When HfInZn intermetallic (No. 129) is calculated with GGA-PBEsol (remark: doubtful: the cell is unstable against strain in DFT), the single-crystal elastic constant C11 is 117.7 GPa, the single-crystal elastic constant C12 is 35.61 GPa, the single-crystal elastic constant C13 is 62.65 GPa, the single-crystal elastic constant C33 is 85.02 GPa and the single-crystal elastic constant C44 is -67.59 GPa.
We ran r²SCAN on Ba5MgS6 (C2/m) and found that its V/N is 30.5 Å³/atom.
When In$_{4}$PN$_{2}$Sb (No. 115) is calculated with MS-B86bl, the electronic density of states near the Fermi level (within about 0.2 eV) is 0.244 states/eV per atom.
We ran optPBE-vdW on ordered Mg$_{1.5}$Cd$_{0.5}$BeTe$_{3}$ (No. 8) and found that its V/N is 30.6 Å³/atom.
When ordered K$_{0.5}$Na$_{0.5}$CuSe (No. 164) is calculated with B3PW91, the calculated lowest direct band-gap energy E$_{dir}$ is 1.581 eV.
We ran HSE on Cu$_{3}$Zn intermetallic (No. 25) and found that its electronic density of states near the Fermi level (within about 0.2 eV) is 0.229 states/eV per atom and its average v$_{F}$ is 10.91 10⁵ m/s.
As measured, Ga2S3 (Cc) has a volume of 21.34 Å³/atom (294 K, diffraction). When Ga2S3 (R-3c) is calculated with GAM, the V/N is 19.2 Å³/atom.
When Mo$_{7}$Al intermetallic (No. 65) is calculated with GGA-PBEsol, the Debye temperature from elastic constants is 428.1 K.
When Au$_{5}$Al$_{3}$ intermetallic (No. 65) is calculated with GGA-PBEsol, the formation energy is -0.30 eV atom⁻¹.
We ran r²SCAN on Cs$_{2}$SeF$_{4}$Cl$_{2}$ (No. 87) (remark: doubtful) and found that its electron band mass is 2.05 m₀.
We ran r²SCAN on rubidium lithium mercury fluoride (RbLiHgF$_{6}$) (No. 149) (remark: without LO-TO splitting) and found that its highest Γ-point phonon frequency is 463 cm^-1.
We ran HSE on barium scandium oxide (Ba$_{2}$Sc$_{2}$O$_{5}$) (No. 123) (at 9 GPa) and found that its calculated energy band gap is 3.04 eV.
We ran r²SCAN on SrAuSn intermetallic (No. 194) (on the lattice of BaAuSn) (remark: doubtful) and found that its electrical resistivity at 300 K is 105.5 μΩ·cm.
We ran PET-OMat-S (machine-learned potential) on Na2InGaTe4 (I-42m) and found that its single-crystal elastic constant C44 is 2.78 GPa, its Hill-averaged Poisson ratio is 0.384, its longitudinal acoustic velocity (polycrystalline average) is 2.746 km/s, its S-wave velocity of the polycrystalline material is 1.192 km/s and its Debye temperature from elastic constants is 119.8 K.
Experiment gives CoS (P63/mmc) a volume of 12.66 Å³/atom (diffraction). When NiAs-type cobalt(II) sulfide is calculated with GGA-PBEsol, the V/N is 11.9 Å³/atom.
When tin silicide (SnSi$_{5}$) (No. 156) (on the lattice of GeSi5) is calculated with r²SCAN, the average nearest-neighbor distance is 2.324 Å and the average Sn-site bond length (4 nearest neighbors) is 2.467 Å.
We ran SevenNet-l3i5 (machine-learned potential) on Mn$_{3}$Ge$_{4}$S$_{3}$Se$_{4}$ (No. 160) (remark: not the ground state) and found that its frequency of the lowest Γ-point optical mode (negative values denote imaginary frequencies) is -65.16 cm^-1.
When TiPtPdZn intermetallic (No. 119) is calculated with r²SCAN, the V/N is 14.6 Å³/atom.
When tungsten telluride (W$_{3}$Te$_{4}$) (No. 176) (-3% uniaxial strain along [1-100]) is calculated with GGA-PBEsol, the electronic density of states near the Fermi level (within about 0.4 eV) is 0.565 states/eV per atom, the ΔE vs. the undeformed cell is 6.794 meV per atom and the uniaxial stress (+ tensile, − compressive) is -3.195 GPa.
When BaSr3Pt4Ni4 (Pmm2) is calculated with MACE-MPA-0 (machine-learned potential), the V/N is 19.2 Å³/atom.
We ran PBEsol+D3(BJ) on ordered Mg$_{0.2}$Zn$_{0.8}$O (No. 12) (remark: doubtful: it includes the strain energy of another functional's geometry) and found that its formation energy is -1.72 eV atom⁻¹.
We ran PET-MAD-S 1.6 (machine-learned potential) on Na2LiInBrCl5 (P1) and found that its S-wave velocity of the polycrystalline material is 1.791 km/s and its Debye temperature from elastic constants is 200.9 K.
We ran r2SCAN+SOC on F6NaRu (No. 148) and found that its magnetic moment is 0.37 Bohr magnetons per atom.
We ran MACE-MPA-0 (machine-learned potential) on Ta3N2 (R-3c) and found that its frequency of the lowest Γ-point optical mode (negative values denote imaginary frequencies) is 88.98 cm^-1.
We ran r²SCAN on TiIn intermetallic (No. 11) and found that its electronic density of states near the Fermi level (within about 0.2 eV) is 0.981 states/eV per atom, its direction-averaged Drude plasma frequency is 3.538 eV and its orientation-averaged ρλ product is 13.13 10⁻¹⁶ Ω m².
We ran r²SCAN on Ti3Ni (P4/mmm) (on the lattice of Zr3Ni) and found that its electronic density of states near the Fermi level (within about 0.2 eV) is 1.636 states/eV per atom, its average v$_{F}$ is 1.640 10⁵ m/s, its direction-averaged Drude plasma frequency is 2.603 eV, its ħω_p,ab is 2.870 eV, its ħω_p,c is 1.964 eV and its orientation-averaged ρλ product is 14.44 10⁻¹⁶ Ω m².
When Ca$_{2}$NiPtGa intermetallic (No. 44) is calculated with r²SCAN, the calculated energy band gap is 0.00 eV.
When V3Cr4W5 (Imm2) is calculated with r²SCAN, the average bond length from Cr to its 8 closest atoms is 2.608 Å.
We ran r²SCAN on tantalum titanium nitride (TaTiN) (No. 157) and found that its V/N is 12.7 Å³/atom.
We ran rSCAN on TaIrGe (P-6m2) (remark: doubtful) and found that its average v$_{F}$ is 4.962 10⁵ m/s.
When ordered In$_{0.75}$Ga$_{0.25}$As (No. 115) is calculated with PET-OMAD-S (machine-learned potential) (remark: without LO-TO splitting), the highest Γ-point phonon frequency is 237 cm^-1.
We ran LDA on ZrPtPd$_{2}$ intermetallic (No. 123) and found that its V/N is 15.4 Å³/atom.